Calculated properties

At the PBE level, P on the S site in a sheet of WSSe (1 of 12 replaced) (remark: doubtful) shows an ionization potential (IP) of 5.03 eV.
According to PBEsol, an ultrathin sheet of HfZrS4 has a lattice constant a of 3.614 Å, a unit-cell parameter b of 6.261 Å, an average nearest-neighbor distance of 2.535 Å, a thickness between the outermost atoms of 2.900 Å and a mean interatomic distance between zirconium and its 6 nearest neighbouring atoms of 2.548 Å.
At the r2SCAN level, an ultrathin sheet of Zr2Se3S [Cm, #8] (1-layer-thick film) shows a theoretical minimum direct band gap of 0.812 eV.
According to PBE, a (11-20) slab of Co3Ge2 [P-6m2, #187] (thickness t = 5.9 Å) has an electron work function of 4.76 eV.
At the LDA level, a (11-20) slab of GaAlNP [P3m1, #156] (thickness t = 7.0 Å) shows a theoretical minimum direct band gap of 1.036 eV.
According to PBEsol, Si5CGe4 [I-4m2, #119] has a density of states within about 0.4 eV of the Fermi energy of 0.115 states/eV per atom.
At the LDA level, a neutral Mo vacancy in a sheet of MoTe4Br (36-atom supercell) shows a conduction band minimum below the vacuum level of 4.39 eV.
According to HSEsol, a neutral N vacancy (site 4 of 4) in Zn2SnGeN4 [Pc, #7] (32-atom supercell) (remark: doubtful) has a net spin magnetic moment per cell of 1 μB.
According to PBE, a (11-20) slab of AlNb2 [P6_3/mmc, #194] (thickness t = 7.0 Å) has an electron work function of 4.26 eV.
At the PBE level, a (010) slab of titanium monosilicide (TiSi) [Cmmm, #65] (thickness t = 10.5 Å) shows an average nearest-neighbor distance of 2.643 Å, a geometric slab thickness excluding atomic radii of 8.552 Å and a minimum atomic pair distance r_min of 2.642 Å.
At the LDA level, a neutral Al vacancy (site 1 of 2) in Al2TaNbO8 [Cm, #8] (36-atom supercell) shows a net spin magnetic moment per cell of 3 μB and a largest on-site spin moment of 0.490 μB.
According to MEAM (force field), a (111) slab of β-cobalt (thickness t = 16.0 Å) has a surface energy γ of 2.09 J/m2. In the lab, Co (Fm-3m) shows a mean surface energy of 1.95 J/m² (solid-vapour, near melting point).
According to PBEsol, TaW2NbC3 [Cm] has an average volume per atom of 11.6 Å³/atom.
According to PBE, MnSb [P63/mmc] has a net spin moment of 1.50 Bohr magnetons per atom. In the lab, it shows a saturation moment per atom of 1.75 μB (NiAs type, extrapolated to 0 K).
According to PBEsol+D3(BJ), the (010) surface of MgZn3O4 [Amm2] (11.9 Å film) (remark: doubtful: the gap is so narrow that the bands may be crossed or inverted) has a theoretical E_gap of 0.09 eV. In experiments on Mg0.25Zn0.75O (alloy, wurtzite, P63mc), the band gap is 3.8 eV (film, 300 K, optical absorption).
According to PBE, a neutral Al vacancy in Nb6AlSiC4 [P-6m2, #187] (48-atom supercell) has a density of states within about 0.4 eV of the Fermi energy of 0.412 states/eV per atom.
According to GLLB-SC, WMoSe4 [Pmma] has a theoretical minimum direct band gap of 1.441 eV. Measurements on WMoSe4 (alloy, P63/mmc) find a smallest direct gap of 1.56 eV (optical absorption at room temperature).
At the rev-vdW-DF2 level, a sheet of alpha-SnSe [Pnma] (2 layers) shows an ionization potential (IP) of 4.54 eV. Experiment gives SnSe (orthorhombic (GeS-type, Pnma)) an ionisation energy of 4.92 eV ((100) face, XPS secondary cut-off).
At the PBE level, neutral interstitial O in HfZrC2 [R-3m, #166] (28-atom supercell) shows a density of states within about 0.4 eV of the Fermi energy of 0.158 states/eV per atom.
At the PBE level, the (001) surface of rock-salt LaAs [Fm-3m] (6.2 Å film) shows a surface energy γ of 0.55 J/m2.
At the PBE+D3(BJ) level, a sheet of WMoTe4 [Pmn21] (2 layers) shows an electron work function of 4.41 eV.
At the PBE0@PBE level, the (110) surface of 3C-SiC [F-43m] (6.2 Å film, hydrogen-capped) shows a theoretical E_gap of 4.09 eV. Measurements on bulk SiC (F-43m) find a band gap of 2.3 eV.
At the r2SCAN level, Si on the P site in α-BaSnP2O8 (x_Si = 12.5%) shows a net spin magnetic moment per cell of 1 μB and a largest on-site spin moment of 0.545 μB.
According to LDA, rhombohedral Bi [R-3m] has a density of states within about 0.2 eV of the Fermi energy of 0.099 states/eV per atom.